compound, space group, experimental value, theory, C33 [GPa], C44 [GPa], C66 [GPa]
rock-salt sodium bromide, -, C44 = 10 GPa, vdW-DF-cx, 46.0, 9.5, 9.5
AlB2-type CrB2, P6/mmm, "C33 = 343.3 GPa (single crystal, 300 K, rectangular parallelepiped resonance), C44 = 143.1 GPa (single crystal, 300 K, rectangular parallelepiped resonance), C66 = 233.2 GPa (single crystal, 300 K, rectangular parallelepiped resonance)", revPBE+D3, 474, 183, 255
alpha-dysprosium, -, "C33 = 78.6 GPa (295 K, measured values compiled by Hearmon), C44 = 24.3 GPa (single crystal), C66 = 26.4 GPa (hexagonal, single crystal, 4.2 K)", vdW-DF3-opt2, 89.8, 24.3, 26.0
wurtzite BeO, P63mc, "C33 = 491.6 GPa (single crystal, 300 K), C44 = 147.7 GPa (wurtzite, 298 K, ultrasonic), C66 = 167 GPa (from X-ray data)", r2SCANh, 510, 152, 171
nickel orthosilicate spinel, -, "C44 = 106 GPa (single crystal, 293 K, Brillouin spectroscopy)", RPBE, 290, 82.1, 82.1
chalcopyrite ZnGeAs2, I-42d, -, AM05, 103, 52.8, 52.0
khatyrkite (copper dialuminide), -, -, MS2, 211, 33.5, 52.8
tetragonal barium tungstate, -, -, r2SCAN+D3, 87.4, 29.4, 38.3
fluorite cadmium fluoride, -, C44 = 21.8 GPa, RPBE, 146, 10.5, 10.5
Ti2CS MAX phase, -, -, AM05, 381, 181, 126
monoclinic gallium oxide, -, -, revPBE, 297, 37.9, 87.3
chalcopyrite zinc tin arsenide, #122, -, BEEF-vdW, 77.2, 38.5, 38.5
spinel zinc thiochromite, -, -, vdW-DF2, 116, 46.2, 46.2
RbTiO(PO4), Pna21, -, r2SCAN+rVV10, 178, 58.7, 48.5
KTaO3, Pm-3m, C44 = 107.1 GPa, BLYP, 388, 97.0, 97.0
Mg3Al2Si3O12, Ia-3d, "C44 = 90 GPa (pyrope, garnet, single crystal, 298 K)", vdW-DF2, 254, 72.9, 72.9
scheelite-type calcium tungstate, -, "C33 = 128 GPa (single crystal, 293 K), C44 = 34 GPa (single crystal, 293 K), C66 = 44.9 GPa (single crystal, 293 K)", r2SCAN meta-GGA, 135, 34.0, 42.2
Ni31Si12, #150, -, BLYP, 222, 46.7, 48.0
Ca2MgSi2O7, P-421m, "C33 = 151 GPa (295 K, piezoelectric resonance), C44 = 30 GPa (295 K, piezoelectric resonance), C66 = 54 GPa (295 K, piezoelectric resonance)", rev-vdW-DF2, 156, 27.3, 59.6
scheelite-type zirconium germanate, -, -, B3LYP, 290, 75.9, 115
rock-salt rubidium chloride, #225, C44 = 4.7 GPa (295 K), HSE06 hybrid DFT, 34.2, 5.4, 5.4
Cs2W3O9(TeO3), P63, -, vdW-DF-cx, 51.0, 21.6, 51.2
hauerite (manganese disulfide), -, -, vdW-DF-cx, 374, 81.2, 81.2
tiemannite (mercury selenide), -, "C44 = 22.7 GPa (zinc blende, 292 K, ultrasound)", PBE0, 63.2, 24.4, 24.4
chalcopyrite copper gallium telluride, -, -, LAK, 75.8, 36.4, 36.3
defect stannite HgIn2Te4, -, "C33 = 44.7 GPa (defect stannite, single crystal, 77 K, ultrasonic), C44 = 21.4 GPa (defect stannite, single crystal, 77 K or room temperature, ultrasonic pulse superposition), C66 = 24.1 GPa (defect stannite, single crystal, 77 K or room temperature, ultrasonic pulse superposition)", vdW-DF3-opt2, 38.0, 17.9, 23.8
lanthanum zirconate, #227, -, r2SCAN+rVV10, 286, 94.9, 94.9
matlockite-type lead fluorobromide, -, -, LAK, 39.5, 18.9, 26.3
L12 FeNi3, -, C44 = 124 GPa (298 K), BLYP, 239, 99.8, 99.8
Li2O, Fm-3m, C44 = 67 GPa, revPBE, 191, 49.8, 49.8
orthorhombic perovskite sodium magnesium fluoride, -, -, DFT (PBE), 116, 38.1, 41.6
rhodium triarsenide, #204, -, r2SCAN+rVV10, 256, 80.6, 80.6